Calculations on an In atom (neighbours O at 2.09, 2.11, 2.16, 2.20 and 2.25 Å; nearest metal In at 3.20 Å; 3.62 Å from the defect) at an O vacancy holding one H (charge 0; as H on metal; the missing O was bonded to 3 In; nearest metals In at 2.0 Å, In at 2.0 Å, In at 2.7 Å, In at 3.4 Å and In at 3.5 Å) in amorphous oxide of In and Zn in the atomic ratio 2:1 with LAK on r²SCAN geometries (remark: not checked against measurements; a learned potential made the glass; it may ionize in a larger cell; the isotropic part lacks core polarization; this form is never the stable one in HSE06) yield an isotropic hyperfine interaction with the indium-115 nucleus of 44.3 MHz, a principal ¹¹⁵In hyperfine coupling constant of least magnitude of 42.3 MHz, a principal value of A(¹¹⁵In) with the second-largest magnitude of 42.7 MHz and a ¹¹⁵In HFCC (largest-magnitude principal component) of 47.8 MHz. With r²SCAN molecular dynamics, we obtain for one impact of a neutral 5 eV Cl atom on F-terminated Si(100)-(2×1) (one F per dimer atom) (incident along the normal, on a line that passes 1.31 Å from Si 2.5 Å below the top and 0.63 Å from Si 3.9 Å below the top, slab at 0 K, depths below the host's highest atom, negative above it) (remark: the total energy wasn't well conserved; one trajectory, not a mean) a substrate kinetic energy Ek at 1.3 fs of 0.00 eV, a substrate kinetic energy Ek at 13.2 fs of 0.00 eV, a substrate kinetic energy Ek at 25.3 fs of 0.02 eV, a substrate kinetic energy Ek at 37.6 fs of 0.14 eV, a substrate kinetic energy Ek at 50.1 fs of 0.40 eV and a substrate kinetic energy Ek at 62.2 fs of 0.74 eV. Calculations on the gas-phase dissociative ionization e⁻ + RhCp(CO)(N2) → RhCp(N2)⁺ + CO + 2 e⁻ with B2GP-PLYP-D3(BJ)//ωB97X-D3(BJ) (remark: not checked against measurements) yield a thermochemical threshold at 0 K of 8.95 eV. With r²SCAN+rVV10 on rev-vdW-DF2 geometries, we obtain for an ordered monolayer of the phosphonic acid C4H11O3P (R-PO(OH)2 → RPO3H* + ½ H2, R = butyl) on unmodified copper (100) (remark: not checked against measurements; a small difference, which magnifies errors) a reaction energy ΔEr per molecule inserted into the monolayer (from 3.94 to 4.51 molecules/nm², negative if downhill) of -3.2 eV. With scalar-relativistic r²SCAN, we obtain for an isolated pair of neutral Rb and Hg atoms (lowest electronic state found, spin-unrestricted) a Nα − Nβ at R = 2.4 Å of 1, a Nα − Nβ at R = 2.6 Å of 1, a Nα − Nβ at R = 2.8 Å of 1, a Nα − Nβ at R = 3 Å of 1, a Nα − Nβ at R = 3.25 Å of 1 and a Nα − Nβ at R = 3.5 Å of 1. With harmonic transition-state theory on rev-vdW-DF2, we obtain for the surface reaction Si2H6_ads + Cl_ads → SiH3SiH2_ads + HCl_ads on Si-terminated tetragonal MoSi2(112) (remark: this method missed its lab check on barriers) a log10 of the site-normalized forward rate constant in s⁻¹ at unit coverages, 200 °C of -2.0, a log10 of the site-normalized forward rate constant in s⁻¹ at unit coverages, 300 °C of 0.5, a log10 of the site-normalized forward rate constant in s⁻¹ at unit coverages, 400 °C of 2.2 and a log10 of the reverse reaction rate per site in s⁻¹ at unit coverages and 300 °C of 5.2. With r²SCAN, we obtain for Co migration by the vacancy mechanism in Al3Sc (space group Pm-3m) (on Al's site, paired with a vacancy of Al) (remark: not checked against measurements) a solute–vacancy binding energy (positive = attractive) of -0.04 eV. Calculations on the Sr–Pd pair (neutral atoms, isolated) (lowest electronic state found, the interaction energy over the bare nuclei's repulsion) with scalar-relativistic r²SCAN (remark: not checked against measurements) yield a screening function Φ(R = 1.3 Å) of 0.00235, a screening function Φ(R = 1.4 Å) of 0.00155, a screening function Φ(R = 1.5 Å) of 0.000989, a screening function Φ(R = 1.6 Å) of 0.000591, a screening function Φ(R = 1.8 Å) of 0.000120 and a screening function Φ(R = 2 Å) of -0.000105. Calculations on the (201) surface of IrSi (space group Pnma) (outer planes as cut: IrSi/Ir/Si/Si at depths of 0.0/0.2/0.6/0.9 Å, axes: 5.6 × 3.3 × 6.3 Å) with optB88-vdW//rev-vdW-DF2 (remark: not checked against measurements) yield an electron work function of 4.94 eV. Experimentally, IrSi (Pnma) has a work function of 5.08 eV (photoemission in UHV). Calculations on a Ga atom (with a share of the trapped electrons; neighbours O at 1.88, 1.89 and 1.90 Å; nearest metal Ga at 2.57 Å; 1.6 Å from the defect) at an O vacancy (charge 0; the missing O was bonded to 2 Ga and 2 Zn; nearest metals Ga at 1.5 Å, Ga at 1.6 Å, Zn at 2.5 Å, Zn at 3.3 Å and Zn at 3.6 Å) in low-density amorphous InGaZnO4 (5.24 g/cm³) with r²SCAN ΔSCF (remark: not checked against measurements; a learned potential made the glass) yield a Ga 2p chemical shift in binding energy, referenced to the average of all Ga sites in the defect-free film of -0.34 eV. With ωB97M-V//ωB97X-D3(BJ), we obtain for gaseous XeF3⁺ (cation of: xenon trifluoride) a lowest-energy spin multiplicity of 1. Calculations on Mo(HCl)(NH)Cl4* dissociation to Mo(NH)Cl4* + HCl* on β-Mo2N(001) (Mo/N termination) with harmonic transition-state theory on RPBE//rev-vdW-DF2 yield a log10 of the forward rate constant in s⁻¹ at 200 °C of 5.1, a log10 of the forward rate constant in s⁻¹ at 300 °C of 6.3, a log10 of the forward rate constant in s⁻¹ at 400 °C of 7.2 and a log10 of the reverse reaction rate per site in s⁻¹ at unit coverages and 300 °C of -6.5. Calculations on the reaction SiCl* + H* → HCl* + Si* on Ru(0001) with rev-vdW-DF2 (remark: this method missed its lab check; probably too high; only an estimate, as no saddle converged) yield an ETS − EIS, with the reactants adsorbed separately as the initial state of 2.03 eV. Calculations on the Fe–Te pair (neutral atoms, isolated) (lowest electronic state found, head-on collision, by centre-of-mass energy) with scalar-relativistic CCSD(T) (remark: not checked against measurements) yield a classical turning point at 3000 eV of 0.4444 Å. Calculations on MoCl5 adsorbed on a full inhibitor layer of acetylacetone (enol) (bound by Hacac + OH* → C5H7O2* + H2O; 3.3 per nm²), less one molecule per cell, on amorphous HfO2 with 6.7 OH per nm² (1.19 nm² cell, gas at 10 Pa) with transition-state theory on r²SCAN+rVV10 (remark: not checked against measurements; one patch of a glass that a learned potential made; with estimated vibrations) yield a log10 of the equilibrium fractional coverage by the intact molecule at 400 °C, ignoring reactions of -7.4. With B3LYP-D4/C-PCM, we obtain for the second transition state in the aqueous cleavage of the Ge-Cl bond of Ge(OH)3-Cl by HF with H3O⁺ (3 further explicit waters, etchant at 1 mol/L, its parts already together, associative path; at this point: Ge-Cl breaks) a Ge(central)–Cl(leaving) bond length of 3.203 Å and an absolute value of the imaginary frequency of 83 cm-1.